Simulation summary

When zinc-blende GaSb [F-43m] (-1.5% uniaxial strain along [110]) is calculated with DFT (PBE), the ρ_calc is 5.341 g/cc, the mean NN distance is 2.679 Å, the shortest Ga nearest-neighbour distance is 2.679 Å, the distance from gallium to the furthest atom in its first coordination sphere is 2.690 Å and the average transverse strain is 0.354 %. Measurements on unstrained GaSb (F-43m) find a density of 5.619 g/cm³ (single crystal, 293 K).
When LaRh2InSb [I4mm] is calculated with DFT (PBEsol), the ρ_calc is 8.975 g/cc, the mean NN distance is 2.738 Å, the unit-cell edge length a is 4.381 Å, the c-axis lattice parameter is 11.21 Å and the mean distance d_avg of the 5 nearest atoms from the Sb site is 2.618 Å.
When V2GaO4 [Fd-3m] is calculated with DFT-LDA, the ρ_calc is 5.789 g/cc, the mean NN distance is 1.869 Å, the unit-cell edge length a is 8.147 Å and the mean distance d_avg of the 4 nearest atoms from the Ga site is 1.813 Å.
When fcc Sb [Fm-3m] is calculated with DFT (PBEsol), the ρ_calc is 7.700 g/cc, the mean NN distance is 3.336 Å, the unit-cell edge length a is 4.718 Å and the mean distance d_avg of the 12 nearest atoms from the Sb site is 3.336 Å. Measurements on it find a = 4.61 Å (diffraction). Measurements on Sb (R-3m) find a density of 6.69 g/cm³ (300 K).
We ran DFT (PBEsol) on VCo6Ge3Si3 [P6mm] and found that its ρ_calc is 7.655 g/cc, its mean NN distance is 2.354 Å, its unit-cell edge length a is 4.859 Å, its c-axis lattice parameter is 7.499 Å and its mean distance d_avg of the 20 nearest atoms from the V site is 2.950 Å.
We ran rev-vdW-DF2 on WNb3Te8 [Imm2] and found that its ρ_calc is 7.802 g/cc, its mean NN distance is 2.775 Å, its unit-cell edge length a is 3.634 Å, its cell parameter along the b axis is 27.67 Å, its c-axis lattice parameter is 6.281 Å and its mean distance d_avg of the 6 nearest atoms from the Nb site is 2.799 Å.
We ran DFT (PBEsol) on TiYSc2O6 [P4/mmm] and found that its ρ_calc is 4.322 g/cc, its mean NN distance is 2.138 Å, its unit-cell edge length a is 3.957 Å, its c-axis lattice parameter is 7.916 Å and its mean distance d_avg of the 12 nearest atoms from the Ti site is 2.812 Å.
When Sr2ZrTiO6 [Amm2] (started as Cm) is calculated with DFT (PBE), the ρ_calc is 4.993 g/cc, the mean NN distance is 2.071 Å, the unit-cell edge length a is 8.008 Å, the cell parameter along the b axis is 5.796 Å, the c-axis lattice parameter is 5.881 Å and the minimum nearest-neighbour distance for Ti is 1.845 Å.